Computed values

monoclinic Sr<sub>2</sub>SnI<sub>6</sub> (C2/m), (001)-plane biaxial strain: +3%, cell clamped out of plane; DFT-LDA (remark: without LO-TO splitting); top optical phonon 146 cm-1
hexagonal Lu<sub>4</sub>SnC<sub>2</sub>Bi (P-6m2); HSE06 hybrid DFT (remark: without LO-TO splitting); top optical phonon 516 cm-1
DyRuSi3 (I4mm); MACE-MPA-0 (machine-learned potential) (remark: without LO-TO splitting); top optical phonon 390 cm-1
rhombohedral BSiPN<sub>4</sub> (R3), ε<sub>biax</sub> = +4.5% in the (10-10) plane; DFT (PBEsol) (remark: without LO-TO splitting); top optical phonon 1195 cm-1
CuBC4N4 (P-43m), -4.5% uniaxial strain along [001], other dimensions held; MACE-MPA-0 (machine-learned potential) (remark: without LO-TO splitting); top optical phonon 2328 cm-1
tetragonal Ru<sub>2</sub>NiAl<sub>3</sub> (P4/mmm); HSE12 (remark: without LO-TO splitting); top optical phonon 386 cm-1
orthorhombic Y<sub>2</sub>Ir<sub>2</sub>In (Immm), ε<sub>biax</sub> = +3% in the (100) plane; r2SCAN meta-GGA (remark: without LO-TO splitting); top optical phonon 183 cm-1
rhombohedral InGa<sub>5</sub>BSb<sub>7</sub> (R3m); r2SCAN meta-GGA (remark: without LO-TO splitting); top optical phonon 545 cm-1
SbSO (I4/mmm), -1% uniaxial strain along [110]; HISS (remark: without LO-TO splitting); top optical phonon 568 cm-1
cubic Mg<sub>3</sub>SnO (Pm-3m); DFT-LDA (remark: without LO-TO splitting); top optical phonon 337 cm-1
tetragonal Pt<sub>3</sub>Ni<sub>2</sub>Au (P4/mmm), pressurized to 2.5 GPa; r2SCAN meta-GGA (remark: doubtful; without LO-TO splitting); top optical phonon 248 cm-1
rhombohedral Ca<sub>2</sub>Pd<sub>3</sub>Au (R-3m); DFT (PBEsol) (remark: without LO-TO splitting); top optical phonon 244 cm-1
orthorhombic YAgSSe (Cmm2), under uniaxial strain of +1.5% in the [010] direction; DFT (PBEsol) (remark: without LO-TO splitting); top optical phonon 303 cm-1
Na2AgBr3 (Immm); SevenNet-l3i5+D3(BJ) (machine-learned potential) (remark: without LO-TO splitting); top optical phonon 164 cm-1
tetragonal Mg<sub>2</sub>HfZrAu<sub>4</sub> (P4/mmm); DFT (PBEsol) (remark: without LO-TO splitting); top optical phonon 259 cm-1
HgSc2Se4 (P-42m, tetragonal); DFT (PBEsol) (remark: without LO-TO splitting); top optical phonon 285 cm-1
rhombohedral CsBrF<sub>6</sub> (R-3m), ε<sub>biax</sub> = +1.5% in the (11-20) plane; HISS+SOC (remark: without LO-TO splitting); top optical phonon 620 cm-1; vs measured: unstrained CsBrF6 (R-3): highest zone-centre phonon 562 cm⁻¹ (powder, Raman)
WC-type ZrTe, under uniaxial strain of -1.5% in the [11-20] direction; WC (remark: without LO-TO splitting); top optical phonon 204 cm-1
AgHS (Aem2); r²SCAN+D3(BJ) (remark: doubtful: it relaxed to a cell whose proportions differ from the given one's by over 8%; without LO-TO splitting); top optical phonon 2427 cm-1
Ta2Si (P-3m1), -1% biaxial strain in the (10-10) plane; DFT (PBEsol) (remark: without LO-TO splitting); top optical phonon 428 cm-1
tetragonal Pb<sub>2</sub>C (I-4m2); HSE06 hybrid DFT (remark: without LO-TO splitting); top optical phonon 548 cm-1
hexagonal YCuP (P-6m2); DFT (PBEsol) (remark: without LO-TO splitting); top optical phonon 362 cm-1
Zr2Ga (I4/mcm); r2SCAN meta-GGA (remark: without LO-TO splitting); top optical phonon 229 cm-1
tetragonal B<sub>2</sub>NP (P-4m2), pressurized to 8 GPa; DFT (PBEsol) (remark: without LO-TO splitting); top optical phonon 942 cm-1
rhombohedral Ti<sub>3</sub>N<sub>4</sub> (R-3m); PET-OMAD-S (machine-learned potential) (remark: without LO-TO splitting); top optical phonon 712 cm-1
9R-ZnS; r2SCAN meta-GGA (remark: without LO-TO splitting); top optical phonon 339 cm-1; vs measured: ZnS (F-43m): highest zone-centre phonon 277 cm⁻¹ (Raman scattering at room temperature)
monoclinic ZrTeSe<sub>4</sub> (C2/m); PET-OMat-S+D3(BJ) (machine-learned potential) (remark: without LO-TO splitting); top optical phonon 237 cm-1
monoclinic Tl<sub>2</sub>MoO<sub>2</sub>S<sub>2</sub> (C2/c); HSE06 hybrid DFT (remark: without LO-TO splitting); top optical phonon 903 cm-1
SnHg5Se5Te (P3m1); PET-OMat-S (machine-learned potential) (remark: without LO-TO splitting); top optical phonon 141 cm-1
orthorhombic YbWO<sub>4</sub> (Cmmm); r2SCAN meta-GGA (remark: without LO-TO splitting); top optical phonon 791 cm-1
NiPSe3 (C2/m); rVV10 (remark: not the ground state; without LO-TO splitting); top optical phonon 433 cm-1
rhombohedral LaScIn<sub>2</sub>O<sub>6</sub> (R-3), +1.6% strain along [11-20], no Poisson relaxation; r2SCAN meta-GGA (remark: without LO-TO splitting); top optical phonon 578 cm-1